First-principles data

Ba2CoAgN2 [Pmmm]
functional: DFT-r2SCAN
density of states within about 0.4 eV of the Fermi energy: 0.476 states/eV per atom
highest spin magnetic moment among all atomic sites: 1.558 μ_B

O₆SnV₂ [P3̄1m], ferromagnetic
functional: WC
density of states within about 0.4 eV of the Fermi energy: 0.463 states/eV per atom
near-EF spin polarization: 78.16 %
highest spin magnetic moment among all atomic sites: 0.717 μ_B

C₂Si₃Sn [P3m1], external pressure of 12 GPa
functional: optB88-vdW
density of states within about 0.4 eV of the Fermi energy: 0.129 states/eV per atom

AgNiPt₄ [P4/mmm], NSP calculation
functional: AM05
density of states within about 0.4 eV of the Fermi energy: 1.342 states/eV per atom

Cu₄Ni₂Sb₇Sn [Pm]
functional: TPSS
density of states within about 0.4 eV of the Fermi energy: 0.426 states/eV per atom

Ni6CoSi7 [P4/mmm], -1% biaxial strain in the (100) plane
functional: DFT-HSE06
density of states within about 0.4 eV of the Fermi energy: 0.216 states/eV per atom
strain energy: 0.493 meV atom⁻¹
direction-averaged in-plane stress σip (positive for tension): -0.168 GPa

Ti5Ni6Al [Immm], on the lattice of Ti5Ru6Al
functional: optB88-vdW
density of states within about 0.4 eV of the Fermi energy: 1.090 states/eV per atom

Al₂AsIn₄N₅ [P3m1]
functional: OFR2
density of states within about 0.4 eV of the Fermi energy: 0.183 states/eV per atom

YZnPb [P63/mmc]
functional: DFT-HSE06
density of states within about 0.4 eV of the Fermi energy: 0.138 states/eV per atom

MoP₆TaW₄ [P3m1]
functional: DFT-r2SCAN
density of states within about 0.4 eV of the Fermi energy: 0.717 states/eV per atom

N₂Zn₃ [C2/m]
functional: DFT-r2SCAN
density of states within about 0.4 eV of the Fermi energy: 0.029 states/eV per atom

As₆Ga₂InSb₃ [P3m1]
functional: r²SCAN+D3(BJ)
density of states within about 0.4 eV of the Fermi energy: 0.300 states/eV per atom

MnNiSi₂Sr [C2]
functional: DFT-r2SCAN
density of states within about 0.4 eV of the Fermi energy: 0.569 states/eV per atom
near-EF spin polarization: -2.82 %
highest spin magnetic moment among all atomic sites: 2.593 μ_B

AgAl₅BaNi [C2/m]
functional: DFT-r2SCAN
density of states within about 0.4 eV of the Fermi energy: 0.300 states/eV per atom
total energy with respect to the Imm2-ordered phase: -11.63 meV atom⁻¹

FeNb₂Ta₃ [Cmmm], NSP calculation
functional: DFT-PBEsol
density of states within about 0.4 eV of the Fermi energy: 0.944 states/eV per atom
E − EFM (reference started ferromagnetic): 2.63 meV per Fe atom

Ni₃RuY₄ [I4/mmm], biaxial ε∥ = -0.75%, (001) plane
functional: DFT-PBEsol
density of states within about 0.4 eV of the Fermi energy: 0.598 states/eV per atom
strain energy: 1.127 meV atom⁻¹
direction-averaged in-plane stress σip (positive for tension): -1.254 GPa

Al₃O₂SY₉ [P3̄m1], uniaxial strain ∥ [0001]: +1.5%
functional: TM
density of states within about 0.4 eV of the Fermi energy: 0.650 states/eV per atom

high-temperature O₅V₃ [C2/c], external pressure of 7.5 GPa
functional: DFT-PBEsol
density of states within about 0.4 eV of the Fermi energy: 0.654 states/eV per atom
near-EF spin polarization: 67.23 %
highest spin magnetic moment among all atomic sites: 1.517 μ_B
experimental value: O5V3 (P2/c) at ambient pressure: ordered moment 1.05 μB (for V, 1.5 K, neutron powder diffraction)

InN₂Y₃ [P6₃/mmc]
functional: revTPSS
density of states within about 0.4 eV of the Fermi energy: 0.384 states/eV per atom

O₂Sc₃Sn [P6₃/mmc], +2.25% shear deformation between [0001] and [11̄00]
functional: r²SCAN+SOC
density of states within about 0.4 eV of the Fermi energy: 0.460 states/eV per atom

C14H10N4S4 [C2/m], -3.6% uniaxial strain along [001]
functional: DFT-r2SCAN
density of states within about 0.4 eV of the Fermi energy: 0.169 states/eV per atom

C₃Ge₇Si₄ [R3m], biaxial ε∥ = +1.6%, (0001) plane
functional: DFT-PBEsol
density of states within about 0.4 eV of the Fermi energy: 0.105 states/eV per atom
strain energy: 4.999 meV atom⁻¹
direction-averaged in-plane stress σip (positive for tension): 2.939 GPa

AgAuNi₈Sn₂ [P3m1]
functional: DFT-HSE06
density of states within about 0.4 eV of the Fermi energy: 0.510 states/eV per atom

F₆NbV [I4/mmm], biaxial ε∥ = +1%, (110) plane
functional: DFT-PBEsol
density of states within about 0.4 eV of the Fermi energy: 0.524 states/eV per atom
highest spin magnetic moment among all atomic sites: 2.262 μ_B
strain energy: 2.298 meV atom⁻¹
direction-averaged in-plane stress σip (positive for tension): 2.524 GPa

FePd₁₂Pt₃ [P4/mmm], external pressure of 5 GPa
functional: DFT-PBEsol
density of states within about 0.4 eV of the Fermi energy: 1.388 states/eV per atom
near-EF spin polarization: -7.47 %
highest spin magnetic moment among all atomic sites: 3.238 μ_B

Al₃Pu [Pm3̄m], biaxial ε∥ = +4.5%, (001) plane
functional: DFT-HSE06
remark: doubtful: the cells may be in different spin or electronic states, so their differences needn't come from the stated change
density of states within about 0.4 eV of the Fermi energy: 0.329 states/eV per atom

C₁₂H₁₆Cl₂AuN₄O₂ [P1̄], under biaxial strain of +1.6% in the (001) plane, other dimensions fixed
functional: HSE06+D3(BJ)
remark: doubtful: the average over energy may be far from the value at the Fermi level itself, and can even change the other way
density of states within about 0.4 eV of the Fermi energy: 0.067 states/eV per atom

AgTe₂Zn [Fdd2]
functional: BEEF-vdW
density of states within about 0.4 eV of the Fermi energy: 0.585 states/eV per atom

Pb₁₄SiSn [R3m]
functional: DFT-PBEsol
density of states within about 0.4 eV of the Fermi energy: 0.299 states/eV per atom

mu-Co₆Ta₇
functional: WC
density of states within about 0.4 eV of the Fermi energy: 1.053 states/eV per atom

S₅V₂ [P2₁/m]
functional: rev-vdW-DF2
density of states within about 0.4 eV of the Fermi energy: 0.255 states/eV per atom

NOZr₄ [I4₁md], uniaxial strain ∥ [001]: -3%
functional: TPSS
remark: doubtful: the average over energy may be far from the value at the Fermi level itself, and can even change the other way
density of states within about 0.4 eV of the Fermi energy: 0.503 states/eV per atom